## orthorhombic Li2Mo2O5(SeO3)2 in No. 31
r2SCAN0 results
formation enthalpy: -1.67 eV/atom

## calcite CaCO3 in R-3c
vdW-DF2 results
atomic volume: 12.8 Å³ per atom
lab value: volume = 12.27 Å³/atom (diffraction)

## beta-iron monoboride in No. 62
DFT-PBEsol results
G_iso: 145 GPa
effective isotropic Young modulus Y: 377 GPa
ν (polycrystalline): 0.302
C11: 401 GPa
C12: 288 GPa
C13: 208 GPa
lab value: Young's modulus = 343.23 GPa (293 K), Poisson's ratio = 0.15

## tetragonal KAg2SbS4 in No. 121, r2SCAN+rVV10 optimized structure
an optimally tuned hybrid with spin-orbit coupling results
calculated minimum direct band gap: 2.51 eV

## cubic barium stannate
optB86b-vdW results
atomic volume: 14.2 Å³ per atom
lab value: volume = 13.87 Å³/atom (diffraction)

## L10 NbIr
optB88-vdW results
formation enthalpy: -0.56 eV/atom

## 1T-ZrS2 in P-3m1
r2SCAN+rVV10 results
remark: the highest of several in any direction
longitudinal optical phonon frequency at the Γ point: 350 cm^-1

## cubic lanthanum hexaboride (LaB6) in No. 221
hybrid DFT (HSE06) results
bulk modulus B0: 183 GPa
lab value: bulk modulus = 170 GPa (200 K, from elastic constants)

## rock-salt europium sulfide
PBE+D3 results
remark: the same as without the splitting, since it is a metal in PBE+D3
highest Γ phonon frequency (with NAC): 216 cm^-1
lab value: zone-centre LO phonon = 278 cm⁻¹ (cubic, 2 K, IR measurement)

## Cr2(SO4)3 in R-3
BLYP results
lattice parameter a: 8.344 Å
unit-cell parameter c: 22.479 Å
lab value: a = 8.132, c = 21.943 Å (hexagonal)

## orthorhombic LuCoC2 in No. 38
rev-vdW-DF2 results
atomic volume: 11.3 Å³ per atom

## orthorhombic yttrium tritelluride (YTe3) in No. 63
r2SCAN0 results
lattice parameter a: 4.297 Å
unit-cell parameter b: 26.103 Å
unit-cell parameter c: 4.319 Å

## orthorhombic arsenic pentoxide, using the r²SCAN-relaxed structure
RPA results
energy required to separate the solid into free neutral atoms: 3.90 eV/atom
lab value: cohesive energy = 4.32 eV per atom

## B2 rhodium aluminide in No. 221
r2SCAN0 results
atomic volume: 12.9 Å³ per atom

## cubic gadolinium hexaboride (GdB6) in No. 221
HSE06+D3 results
remark: in its own antiferromagnetic order
magnetization M: 0.00 μ_B/atom

## orthorhombic dysprosium(III) sulfide (Dy2S3) in No. 62
revTPSS results
atomic volume: 21.2 Å³ per atom
lab value: volume = 21.40 Å³/atom (diffraction)

## scheelite-type calcium molybdate in No. 88
DFT-PBEsol results
lattice parameter a: 5.205 Å
unit-cell parameter c: 11.307 Å
lab value: a = 5.23, c = 11.44 Å

## hexagonal Zr5Sn3 in No. 193
vdW-DF2 results
lattice parameter a: 8.708 Å
unit-cell parameter c: 5.929 Å
lab value: a = 8.46, c = 5.78 Å (D8_8 type, single crystal, X-ray diffraction)

## orthorhombic GdNi in No. 63
DFT-PBE results
atomic volume: 20.6 Å³ per atom
lab value: volume = 20.62 Å³/atom (diffraction)

## pseudo-hollandite TlCr5Se8
r2SCAN0 results
calculated band gap Eg: 1.72 eV

## Ti3AlC2 in P63/mmc
rVV10 results
bulk modulus B0: 156 GPa
lab value: bulk modulus = 156 GPa (MAX phase)

## Co2VGa in Fm-3m
DFT (r2SCAN) results
atomic volume: 11.7 Å³ per atom
lab value: volume = 12.08 Å³/atom (diffraction)

## Na2Zn3(SeO3)4 in C2/c
PBE0 results
calculated band gap Eg: 6.07 eV

## tetragonal Sr2CdGe2OS6 in No. 113
r2SCANh results
calculated band gap Eg: 3.62 eV
lab value: band gap = 2.95 eV (optical)